Q: What does MS-PBEl give for Fr6O2IBr (#187)?
A: The V/N is 46.2 Å^3/atom.

Task: estimate the GGA-PBEsol result for Al2Ga2In3P7 (#160).
Answer: V/N 22.4 Å^3/atom

Task: estimate the MS1 result for AuPd3 (#139) (at p = 4 GPa).
Answer: V/N 14.9 Å^3/atom

Q: What does MS1 give for Zr3Pd4P4 (I-42m)?
A: The V/N is 17.2 Å^3/atom.

Task: estimate the optB88-vdW+U result for CoScSi (#129).
Answer: V/N 15.1 Å^3/atom

Q: What does PET-MAD-S 1.6 (machine-learned potential) give for Pb3Zn2STe4 (Cm)?
A: The V/N is 35.4 Å^3/atom.

Task: estimate the HSE result for MoNb7C4 (#156).
Answer: V/N 13.7 Å^3/atom

Q: What does r²SCAN give for Zn4AuPtLa2 (#38)?
A: The V/N is 20.2 Å^3/atom.

Task: estimate the r2SCAN+SOC result for ScKFr2Br2Cl4 (#139).
Answer: V/N 34.9 Å^3/atom

Task: estimate the Hartree-Fock result for HgCdZnMgSe4 (#82).
Answer: V/N 28.8 Å^3/atom

Task: estimate the GGA-PBEsol result for beta-Sn ((110) in-plane biaxial strain of -2%).
Answer: V/N 26.3 Å^3/atom
In the lab, unstrained Sn (I41/amd) shows a volume of 27.05 Å³/atom (diffraction).

Q: What does MACE-MPA-0 (machine-learned potential) give for Be3ZnS3Se (P3m1)?
A: The V/N is 16.8 Å^3/atom.